- hexagonal V3Re4N5 (P-6m2), (10-12) surface plane: DFT-r2SCAN surface energy σ 3.10 J/m²
- triclinic Zr6RuO (P-1), (100) surface plane: DFT-r2SCAN vacuum work function 3.22 eV
- trigonal Zn2PdRe2TeO14 (P-31c): r²SCAN+rVV10 shear modulus G 34 GPa, E 85 GPa
- triclinic NaGdGe28Te6Se24 (P1): DFT-r2SCAN bulk modulus B 24 GPa
- orthorhombic DyCoSi (Pnma): DFT-r2SCAN volume 16.5 Å³/atom; vs experiment: volume = 16.86 Å³/atom (diffraction)
- trigonal NiCu2Be3 (P-3m1), (10-13) surface plane, no spin: DFT-r2SCAN vacuum work function 4.85 eV
- trigonal Ni3Al2Si (P-3m1): DFT-r2SCAN volume 11.3 Å³/atom
- tetragonal Pd4Cu3Hg8 (I4/mmm): DFT-r2SCAN enthalpy of formation -0.02 eV atom⁻¹
- trigonal Bi4GeTe7 (P-3m1): r²SCAN+rVV10 shear modulus G 21 GPa, E 51 GPa
- YHO (Pnma), (301) surface: DFT-r2SCAN surface energy σ 0.93 J/m²
- Ti3V2As3 (P63/mcm), (10-10) surface: r²SCAN+rVV10 surface energy σ 1.60 J/m²
- Hf6Pd7Al16 (Fm-3m): a learned potential, on a structure that the potential relaxed and DFT didn't MLIP-relaxed volume (no DFT relaxation) 15.98 Å³/atom, MLFF formation energy E_form of the MLFF-optimised structure without DFT re-optimisation -0.749 eV atom⁻¹, MLIP energy above competing phases (MLIP-relaxed structure, no DFT relaxation) -23 meV per atom
- MnGa15As15Te (R3m): DFT-r2SCAN total magnetic moment per atom 0.00 μB/atom
- cubic Zr2C: DFT-r2SCAN crystal density 6.16 g/cm3, decomposition energy (negative if stable) -3 meV per atom, cohesive energy 7.07 eV atom⁻¹, density of states at the Fermi energy 0.29 per eV per atom
- InGa15As16 (P3m1): the study of doping limits (r²SCAN, against HSE06's band edges) p-type doping limit above the VBM -0.98 eV, EC − EF at the n-type doping limit -0.29 eV
- cubic TaCoGe (F-43m), (110) surface plane, no spin: DFT-r2SCAN VBM depth below vacuum 4.51 eV
- rhombohedral Hf3Bi2N2 (R-3m): DFT-r2SCAN volume 18.7 Å³/atom
- AgCl (Cmcm): r²SCAN+rVV10 volume 23.5 Å³/atom; vs experiment: AgCl (Fm-3m): volume = 21.33 Å³/atom (diffraction)
- monoclinic Ti4NbN5 (C2/m): DFT-r2SCAN crystal density 6.05 g/cm3, decomposition energy (negative if stable) 41 meV per atom, cohesive energy 6.68 eV atom⁻¹, density of states at the Fermi energy 0.41 per eV per atom
- rhombohedral LiAlCr3VO8 (R3m): r²SCAN+U bulk modulus B 176 GPa
- MgTiRuPt (F-43m), (111) surface: DFT-r2SCAN surface energy σ 2.51 J/m²
- triclinic Ba23Sr6ZnO30 (P1), compare: mixture: DFT-PBEsol PBEsol equilibrium volume 19.78 Å³/atom, PBEsol formation enthalpy ΔHf at 0 K -2.577 eV atom⁻¹
- cubic Sc2AgZn (Fm-3m), neutral point defect V_Zn: DFT-r2SCAN vacancy-induced change in total magnetic moment 0.00 μB
- tetragonal Zn3WO6 (P-421m), (102) surface plane: r²SCAN+rVV10 semilocal ionisation potential IP = E_vac − EV 7.24 eV, χ (semilocal DFT) 4.93 eV